DFT results

* germanium selenide, isolated sheet: PET-OMat-S (machine-learned potential) (remark: without LO-TO splitting) maximum zone-center phonon frequency (no LO-TO splitting) 232 cm-1
* CsLiWO4 [F-43m]: DFT-r2SCAN (remark: without LO-TO splitting) maximum zone-center phonon frequency (no LO-TO splitting) 993 cm-1
* Ag₂LiGe [Fm3̄m]: DFT-PBE (remark: without LO-TO splitting) maximum zone-center phonon frequency (no LO-TO splitting) 297 cm-1
* zinc-blende gallium nitride [F4̄3m], with the lattice vectors of AlN: DFT-PBE (remark: without LO-TO splitting) maximum zone-center phonon frequency (no LO-TO splitting) 594 cm-1; vs experiment: unstrained GaN (F-43m): highest zone-centre phonon 552 cm⁻¹